Simulation summary

We ran r2SCAN+rVV10 on the (001) surface of MgHg10TcSe4S8 (P1) and found that its surface energy is 0.31 J/m².
When Ca₄ZnO₅ (No. 79) is calculated with HSE06, the formation energy is -2.64 eV per atom.
We ran r2SCAN+rVV10 on ZnAl₆As₄Se₄ (No. 216) and found that its bulk modulus is 64 GPa.
We ran r2SCAN+rVV10 on a (010)-oriented Ag₂CdGeS₄ surface (No. 31) and found that its surface energy is 0.33 J/m².
We ran r2SCAN on CaMg₃Rh₇P₆ (No. 166) and found that its volume is 14.6 Å³ per atom.
We ran r2SCAN+rVV10 on the (211) surface of NbCu3Po4 (P-43m) (remark: may be polar) and found that its surface energy is 0.70 J/m².
We ran r2SCAN on NaScHfSe₄ (No. 11) and found that its bulk modulus is 33 GPa.
We ran r2SCAN on LiCaLuMg₃N₄ (No. 1) and found that its volume is 12.3 Å³ per atom.
When orthorhombic LGSe is calculated with an optimally tuned hybrid with spin-orbit coupling, the calculated band gap is 3.89 eV. Experiment gives LiGaSe2 (Pna21) a band gap of 3.66 eV (at 80 K, from the optical absorption edge, on a single crystal).
When FeTa₃₅N₁₈ (No. 8) is calculated with r2SCAN, the formation energy is -1.00 eV per atom.
When CsZr₂As₃ (No. 164) is calculated with HSE06, the calculated band gap is 0.00 eV.
We ran r2SCAN+D4 on Ag₈C₃₁N₂₄S (No. 1) and found that its magnetic moment is 0.00 μB per atom.
We ran r2SCAN on GaGeVO5 (Pnma) and found that its volume is 12.2 Å³ per atom.
We ran r2SCAN+rVV10 on the (0001) surface of BSe (P-62c) and found that its ionization energy is 5.70 eV.
When Gd₂CrO₆ (No. 15) is calculated with r2SCAN (remark: the magnetic order is undecided), the magnetic moment is 0.00 μB per atom.
We ran r2SCAN+U on TiWO₅ (No. 85) and found that its volume is 13.4 Å³ per atom.
When PdAuBi₃ (No. 11) is calculated with r2SCAN, the magnetic moment is 0.00 μB per atom.
When RuP (Pnma) is calculated with r2SCAN, the volume is 13.5 Å³ per atom.
We ran r2SCAN+rVV10, against HSE06's band edges on the point defect B(C) in ordered Ge₀.₀₆₂₅Si₀.₉₃₇₅C (No. 156) and found that its defect's acceptor level, above the valence-band top is 0.69 eV, its defect's deepest level, from the nearer band edge is 0.69 eV, its peak energy of the acceptor's emission is 2.12 eV and its defect's classical barrier to capture is 3.75 eV.
When Rh₂SnTe (No. 14) is calculated with HSE06, the calculated band gap is 0.00 eV.
When 2H-tungsten sulfoselenide (No. 186) is calculated with the study of doping limits (r2SCAN+rVV10, against HSE06's band edges), the p-type doping limit above the valence-band top is -1.98 eV and the n-type doping limit below the conduction-band bottom is -0.98 eV.
We ran r2SCAN+U on Ca5V3O13 (P63/m) and found that its calculated band gap is 1.92 eV.
We ran r2SCAN+rVV10 on GaAlSbAs (R3m) and found that its density is 4.72 g/cm³, its energy above competing phases is 104 meV/atom and its cohesive energy is 3.46 eV/atom.
We ran r2SCAN on Ag₂MgO₄ (No. 88) and found that its volume is 11.4 Å³ per atom.
We ran a search for hops corrected in HSE06 (with a learned potential, which alone relaxed some or all structures) on cubic pyrochlore yttrium pyrogermanate (ion: Cu, by: interstitial, directions: 1) and found that its migration barrier for interstitial Cu along the easiest path, by HSE06 is 2.09 eV.
We ran a learned potential, on slabs that it relaxed and DFT didn't on Cd₂GeSiAs₄ (No. 121) (face: (0 0 1)) and found that its mean surface energy of the equilibrium shape, from slabs that a learned potential relaxed and DFT didn't is 0.63 J/m², its share of the equilibrium shape on its main form of face, from slabs that a learned potential relaxed and DFT didn't is 46 %, its flatness of the equilibrium shape, from slabs that a learned potential relaxed and DFT didn't is 1, its elongation of the equilibrium shape, from slabs that a learned potential relaxed and DFT didn't is 1.05, its sphericity of the equilibrium shape, from slabs that a learned potential relaxed and DFT didn't is 0.95 and its share of the equilibrium shape on {001}, from slabs that a learned potential relaxed and DFT didn't is 7 %.
We ran r2SCAN+rVV10 on WTe₂ (tungsten ditelluride) (No. 31) and found that its formation energy is -0.10 eV per atom. In the lab, WTe2 (Pmn21) shows a formation enthalpy of -38 kJ/mol (single crystal, 298.15 K, fluorine combustion calorimetry).
When ZrO₂ (zirconium dioxide) (No. 62) is calculated with r2SCAN, the magnetic moment is 0.00 μB per atom.
We ran r2SCAN on a (111)-oriented ScTa₃N₆ surface (No. 206) and found that its ionization energy is 5.86 eV.
We ran r2SCAN on a neutral O vacancy in YBCO (Ba2YCu3O7) and found that its change of the net moment by a vacancy is 0.00 μB.
We ran r2SCAN+rVV10 on the (100) surface of Ba2O (Ibam) and found that its surface energy is 0.28 J/m².
We ran revTPSS on interstitial H in ScZrN2 (I41/amd) (remark: in a cell of 16 atoms) and found that its binding energy of one added H atom is -1.53 eV and its volume that one added H atom takes up is 3.2 Å³.